Calculated properties

Within PET-MAD-S 1.6 (machine-learned potential), CaPb2Te3 (C2/c) is found to have a formation energy per atom of -0.98 eV per atom.
Within optB88-vdW, TaNb5C6 (Amm2) is found to have a computed electronic band gap of 0.00 eV.
C18H10I2N2 (P21/c) was studied in HSE06+D3, where its average distance from the I site to its first coordination shell equals 2.087 angstrom.
Within r2SCAN0+SOC, Cd4MgHgSe4Te2 (Pmm2) (at 3 GPa) is found to have a mean atomic volume of 28.6 Å³ per atom.
TiN (P-6m2) was studied in HSE, where its magnetic moment equals 0.47 Bohr magnetons per atom.
CuNbO3 (P21/c) was studied in HSE, where its computed Eg (direct) equals 1.972 eV and its median optical transition energy equals 6.010 eV. Measurements on CuNbO3 (C2/m) find a smallest direct gap of 2.09 eV (powder, diffuse reflectance).
Within r²SCAN, MgSnS2 (Pmm2) is found to have a mean atomic volume of 21.5 Å³ per atom.
Within GGA-PBEsol, TiAl7 (Fm-3m) is found to have a frequency of the lowest Γ-point optical mode (negative values denote imaginary frequencies) of 128.7 cm^-1.
BaScAgTe3 (Cmcm) was studied in r²SCAN, where its bulk modulus K equals 40 GPa.
In4GaSb2As3 (Cm) (+1% (100) biaxial strain, out-of-plane dimension fixed) was studied in MACE-MPA-0 (machine-learned potential), where its total energy per atom referenced to zero strain equals 2.082 meV atom⁻¹ and its mean biaxial stress (tension positive) equals 1.056 GPa.
Within GGA-PBEsol, AlNbRu2Co2 (Imm2) is found to have a formation energy per atom of -0.15 eV per atom.
Within GGA-PBEsol, Y2ScZn6Al6 (Fmmm) (-1.2% uniaxial strain along [001]) is found to have an electronic density of states near the Fermi level (within about 0.4 eV) of 0.282 states/eV per atom, a total energy per atom referenced to zero strain of 1.243 meV atom⁻¹ and a uniaxial stress (+ tensile, − compressive) of -1.915 GPa.
Within r²SCAN, Ta2PtSiGe (I4/m) is found to have a ρ of 14.11 g/cc, an average distance from each atom to its closest neighbor of 2.479 angstrom, a unit-cell parameter a of 9.110 angstrom, a c lattice constant of 7.462 angstrom and a mean Ta-site bond distance (CN = 15) of 2.985 angstrom.
CsNa2As (Fm-3m) was studied in GGA-PBEsol (remark: without LO-TO splitting), where its highest-frequency Γ mode without LO–TO splitting equals 136 cm^-1.
Within PBEsol+D3(BJ), Cu2CdSnO4 (C2) is found to have a magnetic moment of 0.00 Bohr magnetons per atom.
C9Fe3O9Te2 (P-1) (at 1.5 GPa) was studied in rVV10 (remark: doubtful), where its electron effective mass equals 3.68 mₑ.
Sr2GaP2O8F2 (P21/c) (+0.75% isotropic strain within the (001) plane) was studied in HSE, where its total energy per atom referenced to zero strain equals 0.648 meV atom⁻¹ and its mean biaxial stress (tension positive) equals 1.056 GPa.
Within r²SCAN, In4CO4 (Cmc21) is found to have a ρ of 5.319 g/cc, an average distance from each atom to its closest neighbor of 2.088 angstrom, a unit-cell parameter a of 6.668 angstrom, a lattice parameter b of 9.645 angstrom, a c lattice constant of 10.39 angstrom and a mean In-site bond distance (CN = 4) of 2.113 angstrom.
Within OFR2, Be2Cd3SSe4 (I-4m2) (+3% biaxial strain in the (001) plane) is found to have a reciprocal of the direction-averaged inverse hole effective mass of 0.333 mₑ.
YCu2O4 (I41/a) (+3% biaxial strain in the (001) plane, other dimensions held) was studied in SevenNet-0 (machine-learned potential), where its total energy per atom referenced to zero strain equals 18.51 meV atom⁻¹ and its mean biaxial stress (tension positive) equals 8.335 GPa.
Na2SrSnSe4 (I-42m) was studied in PET-MAD-S 1.6 (machine-learned potential), where its C11 equals 53.53 GPa, its C12 equals 9.95 GPa, its C13 equals 15.73 GPa, its C33 equals 47.75 GPa and its C44 equals 7.83 GPa.
Cs4Cu2PSb (Amm2) was studied in PET-OMat-S (machine-learned potential) (remark: without LO-TO splitting), where its highest-frequency Γ mode without LO–TO splitting equals 339 cm^-1.
Within GGA-PBEsol, WMoRuCo5 (C2) is found to have a formation energy per atom of -0.09 eV per atom.
Within PBEsol+DMFT, Rh2O3(II)-type Fe2O3 (-2.25% isotropic strain within the (100) plane) is found to have a maximum dynamically screened moment of a d shell in the paramagnetic state of 4.709 μB and a largest instantaneous d-shell magnetic moment of 4.735 μB.
Within DFT-LDA, Li3Sn (Fm-3m) is found to have a mean atomic volume of 16.5 Å³ per atom.
FeCoPd (Pnma) was studied in GGA-PBEsol, where its ρ equals 9.962 g/cc, its average distance from each atom to its closest neighbor equals 2.494 angstrom, its unit-cell parameter a equals 4.412 angstrom, its lattice parameter b equals 4.143 angstrom, its c lattice constant equals 8.069 angstrom and its mean Pd-site bond distance (CN = 12) equals 2.616 angstrom.
Within r²SCAN, La4Pb2O (I4/mmm) is found to have a mean atomic volume of 30.4 Å³ per atom.
Ta3Hg (Pm-3n) was studied in PET-MAD-S 1.6 (machine-learned potential), where its Hill-averaged shear modulus GH equals 37.76 GPa, its VRH Young's modulus equals 105.8 GPa, its C11 equals 315.8 GPa, its C12 equals 106.8 GPa, its C44 equals 15.96 GPa and its νH equals 0.400.
Within sX-LDA, C4H4Cl2 (P-1) (at 6 GPa) is found to have a computed electronic band gap of 2.47 eV.
Within r2SCAN+SOC, YGaSiGe (P4/mmm) is found to have a mean atomic volume of 19.0 Å³ per atom.
LuAuSi (P-6m2) (+1.5% axial strain in the [0001] direction) was studied in r²SCAN, where its electronic density of states near the Fermi level (within about 0.2 eV) equals 0.271 states/eV per atom.
double perovskite Ca3WO6 (at 3 GPa) was studied in HSE, where its computed electronic band gap equals 4.76 eV. As measured, Ca3WO6 (P21/c) at ambient pressure has a band gap of 3.6 eV (powder, diffuse reflectance).